{"compound": "Ni3Sb", "space_group": "Pm-3m, No. 221", "system": "(111) surface, 8.5 Å thick film", "method": "GGA-PBEsol", "density of states N(E) averaged over approximately EF ± 0.2 eV [states/eV per atom]": 0.720}
{"compound": "CaIr4Zn8", "space_group": "I4/mmm, No. 139", "system": "V_{Zn} (q = 0) defect (next to 1 Ca, 4 Ir and 5 Zn), 26-atom simulation cell", "method": "r²SCAN", "density of states N(E) averaged over approximately EF ± 0.4 eV [states/eV per atom]": 0.384}
{"compound": "MgTe (magnesium telluride)", "space_group": "F-43m, No. 216", "system": "Zr_{Mg} defect, 1 out of 16", "method": "DFT-LDA", "total spin magnetic moment of the cell [μB]": 1.996, "max. atomic spin moment ms [μB]": 1.075}
{"compound": "UReB3", "space_group": "P6_3/mmc, No. 194", "experiment": "a = 5.083, c = 5.095 Å (diffraction)", "method": "r²SCAN", "unit cell dimension a [Å]": 5.061, "length of lattice vector c [Å]": 5.097}